First-principles data

When FeCo2Ni4Au in #25 is calculated with EAM (force field), the G_VRH is 56.15 GPa, the E_VRH is 150.6 GPa, the ν (Hill average) is 0.341, the vL (polycrystal) is 4.667 km s⁻¹, the S-wave velocity of the polycrystalline material is 2.293 km s⁻¹ and the θD from elastic constants is 337.0 K.
When MoWO6 in #99 (-2.4% equibiaxial strain in (001), other strain components zero) is calculated with PBE (remark: doubtful), the strain energy per atom is 25.58 meV/atom.
We ran GFN1-xTB (tight binding) on In2GaN3 in #6 (-2.4% axial strain in the [010] direction) and found that its strain energy per atom is 2.794 meV/atom and its uniaxial stress (+ tensile, − compressive) is -2.392 GPa.
We ran PBE on Heusler LuCu2In in Fm-3m (remark: without LO-TO splitting) and found that its highest-frequency Γ mode without LO–TO splitting is 153 cm-1.
When CdCoO2 in #115 is calculated with PET-OMat-S (machine-learned potential) (remark: not the ground state), the mean atomic volume is 14 Å3/atom.
We ran HSE06@PBE on a two-dimensional (2D) nanosheet of MoTe2 (molybdenum ditelluride) and found that its EA is 3.3 eV.
When NbWO4 in #65 ((100) biaxial strain, ε = -0.8%) is calculated with PET-MAD-S 1.6 (machine-learned potential), the mean atomic volume is 11 Å3/atom.
When ZrTiN2 in R-3m (-1.2% biaxial strain in the (0001) plane) is calculated with PBE, the lattice parameter along the a axis is 3.102 Å, the c lattice constant is 15.45 Å, the theoretical density is 6.465 g/cm³, the mean NN distance is 2.181 Å, the smallest first-neighbour distance of zirconium is 2.260 Å and the distance from zirconium to the furthest atom in its first coordination sphere is 2.260 Å.
When Mo3SnSe8 in #187 is calculated with rev-vdW-DF2, the density of electronic states g(E) within roughly 0.4 eV on either side of the Fermi level is 0.221 states/eV per atom.
When SiWS5 in #107 is calculated with PET-OMAD-S (machine-learned potential), the mean atomic volume is 29 Å3/atom.
We ran PBE+D3 on TlGaSSe in #187 (remark: doubtful: it includes the strain energy of another functional's geometry) and found that its formation energy is -0.4 eV per atom.
We ran SevenNet-0 (machine-learned potential) on Si3CGe2 in #156 (-4.5% equibiaxial strain in (0001), other strain components zero) and found that its strain energy per atom is 40.74 meV/atom and its direction-averaged in-plane stress σip (positive for tension) is -9.046 GPa.
When HgI (mercurous iodide) in #221 is calculated with LDA, the density of electronic states g(E) within roughly 0.2 eV on either side of the Fermi level is 0.331 states/eV per atom and the average vF is 8.618 10⁵ m/s.
We ran PBEsol on Na6ZnSn2 in #12 ((010) biaxial strain, ε = +1.2%) and found that its mean atomic volume is 28 Å3/atom. Experiment gives unstrained Na6ZnSn2 (C2/m) a volume of 28.26 Å³/atom (293 K, diffraction).
When TiNb3Li4 in #229 ((111) biaxial strain, ε = -2%) is calculated with MACE-MPA-0 (machine-learned potential) (remark: without LO-TO splitting), the highest-frequency Γ mode without LO–TO splitting is 492 cm-1.
When BiSbTe3 in #160 (external pressure of 4.5 GPa) is calculated with LDA, the calculated VBM–CBM gap is 0.0 eV.
We ran LDA on GdLaSi4 in #119 and found that its net spin moment is 1.1 μB/atom.
We ran PBE on Pd2Ni2GeSi3 in Pm (remark: doubtful: it includes the strain energy of another functional's geometry) and found that its formation energy is -0.4 eV per atom.
When Au2AsPO8 in #5 is calculated with SevenNet-l3i5 (machine-learned potential), the mean atomic volume is 16 Å3/atom.
We ran WC on GeSiO4 in #65 (cell parameters taken from SnSiO4) and found that its calculated VBM–CBM gap is 0.6 eV.
When Ti3Nb in I4/mmm is calculated with PBE, the mean atomic volume is 18 Å3/atom.
When In2GaSb3 in I-4m2 is calculated with LDA, the bulk elastic modulus is 49 GPa.
When Sc2O3 (scandium oxide) in #167 (-1% axial strain in the [1-100] direction) is calculated with r2SCAN, the calculated VBM–CBM gap is 4.8 eV. In the lab, unstrained Sc2O3 (cubic, Ia-3) shows a band gap of 6.0 eV.
We ran GLLB-SC on Cs2LiBiBr6 in Fm-3m (-1% uniaxial strain along [111]) and found that its directional harmonic mean hole mass ⟨1/mh*⟩⁻¹ is 1.547 m₀.